Simulation summary

Calculations on rutile germanium dioxide [P4$_2$/mnm, no. 136] (-2% biaxial strain in the (001) plane) with HSE06@PBE yield a calculated E$_g$ of 3.57 eV. Experimentally, unstrained GeO2 (rutile, P42/mnm) has a band gap of 4.68 eV (10 K, optical absorption).
Calculations on CsCl-type cesium bromide with GW (G0W0@PBE) yield a calculated E$_g$ of 6.94 eV. As measured, it has a band gap of 7.3 eV.
Calculations on Se4 Ti1 Zr1 [P2/m, no. 10] (+3% biaxial strain in the (100) plane) with PBE+D3(BJ) yield a calculated E$_g$ of 0.00 eV.
Calculations on HfSnSe4 [P-3m1] (-0.8% biaxial strain in the (0001) plane) with HSE06@PBE yield a calculated E$_g$ of 0.97 eV.
Calculations on 3C-silicon carbide [F$\bar{4}$3m, no. 216] (at 10 GPa) with B3PW91 yield a calculated E$_g$ of 2.95 eV. Experimentally, SiC (zincblende, F-43m) at ambient pressure has a band gap of 2.42 eV (300 K, indirect).
Calculations on Al2 Ba1 Hf1 O6 [R32, no. 155] (on the lattice of BaAl2TiO6) with HSE03 yield a calculated E$_g$ of 4.44 eV.
Calculations on Mg1 O2 Zn1 [R$\bar{3}$m, no. 166] (-2% uniaxial strain along [0001]) with HSE06@PBE yield a calculated E$_g$ of 4.58 eV. Measurements on Mg1 O2 Zn1 (alloy, P63mc) find a band gap of 4.5 eV (film).
With LDA (VWN), we obtain for S4 Sn1 Ti1 [Imma, no. 74] (+2% uniaxial strain along [100]) a calculated E$_g$ of 0.00 eV.
With PBE0, we obtain for Al2 S1 Se1 [R3m, no. 160] (+2.4% biaxial strain in the (0001) plane) a calculated E$_g$ of 2.47 eV.
Calculations on NaHZnSiO4 [P212121] (+0.75% biaxial strain in the (100) plane) with HSE06@PBE yield a calculated E$_g$ of 5.40 eV.
Calculations on a sheet of Bi5SbSeTe8 (-1% biaxial strain in its plane) with PBEsol yield a calculated E$_g$ of 0.81 eV.
Calculations on nickel monosilicide [Pmmn, no. 59] (+0.5% uniaxial strain along [010]) with PBE yield a calculated E$_g$ of 0.00 eV. As measured, unstrained NiSi (Pnma) has a band gap of 0 eV (a metal, no gap).
Calculations on Ta4C5 [I4/m] (+2% biaxial strain in the (001) plane) with PW91 yield a calculated E$_g$ of 0.00 eV.
With revPBE, we obtain for Cd3Be3SSe5 [P3m1] a calculated E$_g$ of 1.02 eV.
With PBE0@PBE, we obtain for wurtzite zinc selenide [P6$_3$mc, no. 186] (+3% biaxial strain in the (0001) plane, other dimensions held) a calculated E$_g$ of 2.64 eV. As measured, unstrained ZnSe (wurtzite, P63mc) has a band gap of 2.8 eV.
With r2SCAN, we obtain for Ge1 Ir6 Pb1 [P$\bar{6}$m2, no. 187] a calculated E$_g$ of 0.00 eV.